How well do first-principles methods describe cubic CsPbCl3 (Pm-3m)?

Shear modulus: calculated: PET-OMAD-S (machine-learned potential) 9.89 GPa; PBE0 9.87 GPa; DFT (PBEsol) 10.02 GPa; rev-vdW-DF2 10.3 GPa; DFT-LDA 10.84 GPa; revPBE 8.75 GPa; r2SCAN meta-GGA 10.49 GPa; HSE06 hybrid DFT 9.86 GPa; LAK 9.63 GPa; HSE06+D3 10.8 GPa; vdW-DF-cx 10.5 GPa; DFT (PBE) 9.34 GPa; PET-OMAD-S+D3(BJ) (machine-learned potential) 9.91 GPa; r²SCAN0 10.6 GPa | lab: 5.67 GPa (cubic perovskite, single crystal, 323 K, isotropic Hill average from single-crystal elastic constants, ultrasonic pulse)
Longitudinal speed of sound: calculated: r2SCAN meta-GGA 3.101 km/s; MACE-MPA-0 (machine-learned potential) 2.979 km/s; DFT (PBEsol) 3.04 km/s; SCAN 3.177 km/s; MS2 3.077 km/s; DFT (PBE) 2.963 km/s; PET-OMAD-S (machine-learned potential) 3.032 km/s; vdW-DF2 3.246 km/s; PBE+D3(BJ) 3.081 km/s; r²SCAN+D3(BJ) 3.138 km/s; PET-OMat-S (machine-learned potential) 2.961 km/s; r²SCAN+rVV10 3.15 km/s; PET-OMAD-S+D3(BJ) (machine-learned potential) 3.002 km/s; DFT-LDA 3.156 km/s | lab: 2.594 km/s (cubic perovskite, single crystal, 323 K, isotropic Hill average from single-crystal elastic constants, ultrasonic pulse)
Transverse speed of sound: calculated: MS2 1.594 km/s; MACE-MPA-0 (machine-learned potential) 1.591 km/s; DFT-LDA 1.563 km/s; PBE+D3 1.731 km/s; r2SCAN meta-GGA 1.609 km/s; SCAN 1.637 km/s; PET-OMAD-S+D3(BJ) (machine-learned potential) 1.513 km/s; PET-OMat-S (machine-learned potential) 1.545 km/s; DFT (PBEsol) 1.549 km/s; DFT (PBE) 1.544 km/s; RPBE 1.533 km/s; r²SCAN+rVV10 1.63 km/s; vdW-DF2 1.667 km/s; PBE+D3(BJ) 1.618 km/s | lab: 1.166 km/s (cubic perovskite, single crystal, 323 K, isotropic Hill average from single-crystal elastic constants, ultrasonic pulse)
Density: calculated: HSEsol 4.17 g/cm³; r2SCAN meta-GGA 4.059 g/cm³; DFT-LDA 4.379 g/cm³; r²SCAN+rVV10 4.16 g/cm³; DFT (PBE) 3.943 g/cm³; DFT (PBEsol) 4.192 g/cm³ | lab: 4.168 g/cm³ (cubic perovskite, 323 K, X-ray density)
C44: calculated: r2SCAN meta-GGA 5.4 GPa; PET-OMAD-S (machine-learned potential) 4.56 GPa; HSE06 hybrid DFT 5.4 GPa; BLYP 5.2 GPa; DFT (PBE) 5.16 GPa; PET-OMat-S (machine-learned potential) 5.27 GPa; DFT (PBEsol) 4.72 GPa; rVV10 4.5 GPa; r²SCAN+rVV10 5.4 GPa; B3LYP 5.4 GPa; PBE0 5.4 GPa; MACE-MPA-0 (machine-learned potential) 6.4 GPa; LAK 4.5 GPa; r²SCANh 5.5 GPa | lab: 5.04 GPa (by ultrasound)
Lattice constant a: calculated: r2SCAN meta-GGA 5.674 Å; HSE06 hybrid DFT 5.696 Å; HSE06+D3 5.627 Å; BEEF-vdW 5.783 Å; LAK 5.715 Å; rev-vdW-DF2 5.656 Å; DFT (PBE) 5.731 Å; SCAN 5.649 Å; PBE0 5.705 Å; DFT (PBEsol) 5.613 Å; r²SCAN+D3 5.643 Å; vdW-DF-cx 5.642 Å; DFT-LDA 5.522 Å; rVV10 5.676 Å | lab: 5.599 Å (cubic perovskite, above 47 C); 5.605 Å (diffraction); 5.61 Å (cubic perovskite)
Poisson's ratio: calculated: DFT (PBEsol) 0.324; DFT-LDA 0.338; HSE06 hybrid DFT 0.311; HSE06+D3 0.314; optB86b-vdW 0.316; PBE+D3 0.303; PBE0 0.311; vdW-DF-cx 0.309; optB88-vdW 0.318; MS2 0.317; revPBE 0.297; r²SCAN+D4 0.315; r²SCAN0 0.313; r2SCAN meta-GGA 0.315 | lab: 0.373 (cubic perovskite, 323 K, Hill average of single-crystal constants, pulse ultrasonic elastic constants)